Computed values

At the LDA level, KUCuSe3 [Cmcm] shows a calculated band gap of 0.00 eV.

According to r2SCAN, Sn3Ge12Si [R3m] (-1.6% biaxial strain in the (0001) plane) has a volume of 24.3 Å³/atom.

According to MACE-MPA-0 (machine-learned potential), HfPtTi₂ [Ama2] has a lowest optical phonon at the zone centre (negative if imaginary) of 64.49 cm⁻¹.

According to GAM, FeLu₄Mg₃ [P4/mmm] (remark: doubtful: it relaxed to a cell whose proportions differ from the given one's by over 8%) has a volume of 24.3 Å³/atom.

According to PBEsol, In₆LuY [P4/mmm] has a volume of 23.5 Å³/atom.

At the r2SCAN level, AlCuNi₂ [P4/mmm] (remark: without LO-TO splitting) shows a highest zone-center phonon of 332 cm-1.

At the r2SCAN level, Sr2PbS3 [Immm] shows a volume of 27.3 Å³/atom.

At the SCAN level, BaIrRhSn₂ [I-4m2] shows a density of states within about 0.2 eV of the Fermi level of 0.352 states/eV per atom.

At the PET-OMAD-S+D3(BJ) (machine-learned potential) level, AsFO [P2₁] (+0.5% equibiaxial strain in (010)) shows a volume of 15.5 Å³/atom.

At the PBEsol level, Mo₅N₃W [P3m1] shows a volume of 11.8 Å³/atom.

At the HSE06 level, Cu₂Ru [P-3m1] shows a calculated band gap of 0.00 eV.

At the r2SCAN level, CoGa₂MgRh₄ [P4/mmm] (sheared by +3.6% between the [001] and [110] axes) shows a calculated band gap of 0.00 eV.

According to GAM, FeIr4In3 [P4/mmm] (-1.2% biaxial strain in the (001) plane) (remark: doubtful: it relaxed to a cell whose proportions differ from the given one's by over 8%) has a density of states within about 0.2 eV of the Fermi level of 0.450 states/eV per atom, a spin polarisation near the Fermi level of -34.42 %, a largest spin moment on one atom of 3.426 μB, an energy relative to the unstrained cell of 0.804 meV/atom and a mean in-plane stress, positive in tension of -0.693 GPa.

According to PBEsol, Ba₃Nb₂O₉Sr [P6₃/mmc] (+3% equibiaxial strain in (0001)) has an energy relative to the unstrained cell of 14.24 meV/atom and a mean in-plane stress, positive in tension of 4.687 GPa.

At the r²SCAN+D3(BJ) level, C₂HfN₅Nb₆ [Imm2] shows a density of states within about 0.4 eV of the Fermi level of 0.398 states/eV per atom.

According to LDA, As₂S₂Te [I4/mmm] has a calculated band gap of 0.00 eV.

According to r²SCAN+D3(BJ)+SOC, Sb₂SiZr₆ [P-62m] has a formation energy of -0.86 eV/atom.

At the mTASK level, GePtZn₂ [P6₃/mmc] (remark: doubtful: the k-mesh, or the interpolation on it, may be too coarse) shows a density of states within about 0.2 eV of the Fermi level of 0.157 states/eV per atom.

According to MACE-MPA-0 (machine-learned potential), ZrFeGa [P-62m] has a volume of 15.8 Å³/atom.

At the LDA level, MnFe2Pt2Pd5 [P4mm] (-0.8% biaxial strain in the (001) plane) shows a density of states within about 0.2 eV of the Fermi level of 1.053 states/eV per atom, a spin polarisation near the Fermi level of -25.35 % and a largest spin moment on one atom of 3.739 μB.

According to r2SCAN, LuMn6Se8 [Fm-3m] (remark: not the ground state; without LO-TO splitting) has a highest zone-center phonon of 223 cm-1.

According to MACE-MPA-0 (machine-learned potential), cubic F₃Sc (-3% axial strain in the [110] direction) has an energy relative to the unstrained cell of 3.252 meV/atom and a uniaxial stress, positive in tension of -2.006 GPa.

In experiments on CNNaO (R3m), the volume is 13.93 Å³/atom (diffraction). At the SevenNet-0 (machine-learned potential) level, CNNaO [R3m] shows a volume of 14.7 Å³/atom.

According to r2SCAN, CdHg4Se5 [I-4] (-4.5% biaxial strain in the (001) plane) has a lattice constant a of 9.335 Å, a lattice constant c of 6.587 Å, a density of 7.578 g/cm³, a mean distance to the nearest neighbour of 2.650 Å, a shortest distance from Se to its first shell of neighbours of 2.642 Å and a longest distance from Se to its first shell of neighbours of 2.667 Å.